DFT (LDA) run on Rn (space group Fm-3m) finished: calculated smallest direct gap = 4.374 eV
DFT-HSE06 run on monoclinic K2Li2HfS4 (space group C2/m) finished: calculated smallest direct gap = 2.464 eV, Voigt–Reuss–Hill shear modulus = 24.42 GPa, Young's modulus (Voigt–Reuss–Hill average) = 60.71 GPa, ν (Hill average) = 0.243, isotropic aggregate V_P = 4.579 km/s, v_t (polycrystal) = 2.667 km/s
DFT (LDA) run on hexagonal ordered GaTe0.5Se0.5 (space group P63mc), +1.6% biaxial strain in the (0001) plane, other dimensions held finished: calculated smallest direct gap = 0.443 eV [experiment: GaTe0.5Se0.5 (alloy, monoclinic, C2/m): band gap = 1.8 eV (nanostructure, photoluminescence)]
evGW@r2SCAN run on monoclinic ordered YSc1.5Ga0.5N3 (space group Pm) finished: calculated smallest direct gap = 1.235 eV
DSH+SOC run on hanawaltite (Hg7O3Cl2), +1% biaxial strain in the (001) plane finished: calculated smallest direct gap = 2.170 eV
GW (G0W0 from r2SCAN) run on orthorhombic Ba3ZrTi2O9 (space group Amm2), -1% biaxial strain in the (001) plane finished: calculated smallest direct gap = 3.727 eV
PBE0 run on triclinic ordered Ag2ZnSiSe0.5S0.5Te3 (space group P1), on the lattice of Ag4Cd2Si2SeSTe6 (remark: doubtful) finished: calculated smallest direct gap = 1.319 eV
N12-SX run on Cu2SiSe3 (space group Cc), -2.4% biaxial strain in the (010) plane finished: calculated smallest direct gap = 1.642 eV
r2SCAN+rVV10 run on triclinic C2INO (space group P-1) finished: calculated smallest direct gap = 2.080 eV
TPSS run on rhombohedral PbHg2ZnTe4 (space group R3m) finished: calculated smallest direct gap = 0.331 eV
DFT-PBEsol run on trigonal CdZn5Se4Te2 (space group P31m), +1.6% biaxial strain in the (0001) plane finished: calculated smallest direct gap = 0.851 eV
DFT-HSE06 run on monoclinic Mg2Cd4Se2S3Te (space group Cm), +1.8% shear strain between [100] and [010] finished: calculated smallest direct gap = 1.818 eV, strain energy = 0.545 meV/atom, τ = 0.360 GPa
DFT (LDA) run on monoclinic ordered PbS0.25Se0.25Te0.5 (space group C2/m) finished: calculated smallest direct gap = 0.515 eV
SCAN run on monoclinic ordered BaLaCuSe1.5S1.5 (space group Pm), +1.5% biaxial strain in the (001) plane finished: calculated smallest direct gap = 1.179 eV
M06-SX run on tetragonal potassium hexafluoroaluminate (K3AlF6) (space group I4/m) finished: calculated smallest direct gap = 9.249 eV
TASK run on monoclinic zinc orthovanadate (Zn3V2O8) (space group C2/m) finished: calculated smallest direct gap = 3.732 eV [experiment: Zn3V2O8 (Cmce): band gap = 2.96 eV (powder, UV-vis absorption edge with integrating sphere)]
evGW0@r2SCAN run on rhombohedral sodium azide finished: calculated smallest direct gap = 8.113 eV
B3PW91 run on HgCd3S3Te (space group R3m) finished: calculated smallest direct gap = 0.562 eV
SCAN+rVV10 run on rhombohedral ScZn3AlO6 (space group R3m), -0.75% biaxial strain in the (11-20) plane finished: calculated smallest direct gap = 2.489 eV
DFT-HSE06 run on SrSO (space group Imm2) finished: calculated smallest direct gap = 3.055 eV
WC run on AgBC4N4 (space group P-43m) finished: calculated smallest direct gap = 4.296 eV
HISS run on monoclinic lanthanum scandate (LaScO3) (space group P2/c), on the lattice of LaLuO3 finished: calculated smallest direct gap = 5.728 eV [experiment: unstrained LaScO3 (Pnma): band gap = 6.0 eV (onset of optical conductivity)]
HSE06+D3(BJ) run on C6N4 (space group P21/c) finished: calculated smallest direct gap = 3.279 eV, Voigt–Reuss–Hill shear modulus = 4.64 GPa, Young's modulus (Voigt–Reuss–Hill average) = 11.61 GPa, ν (Hill average) = 0.251
DFT-HSE06 run on Sc3In2Ga2N7 (space group R3m) finished: calculated smallest direct gap = 3.197 eV
evGW0@r2SCAN run on orthorhombic ordered MgS0.2Se0.8 (space group Immm) finished: calculated smallest direct gap = 3.401 eV
GW (G0W0 from r2SCAN) run on HgI (space group I4/mmm), -2% biaxial strain in the (001) plane finished: calculated smallest direct gap = 3.063 eV
r2SCAN0 run on rhombohedral In3Ga3PAs5 (space group R3), -1% uniaxial strain along [0001] finished: calculated smallest direct gap = 1.452 eV
GW (G0W0 from HSE06) run on BiNS2Cl6 (space group Immm) finished: calculated smallest direct gap = 3.042 eV
GW (G0W0 from r2SCAN) run on LiAuH2 (space group R-3m) finished: calculated smallest direct gap = 1.129 eV
rVV10 run on orthorhombic carbon dioxide (CO2) (space group Pnma) finished: calculated smallest direct gap = 6.355 eV
HSE06+D3 run on triclinic C7H3ClN2O2 (space group P-1), -1.6% uniaxial strain along [010] finished: calculated smallest direct gap = 3.953 eV
DFT-HSE06 run on trigonal NaInHfF6 (space group P312), +1% biaxial strain in the (10-10) plane finished: calculated smallest direct gap = 5.623 eV, strain energy = 0.061 meV/atom, direction-averaged in-plane stress σ_ip (positive for tension) = 0.273 GPa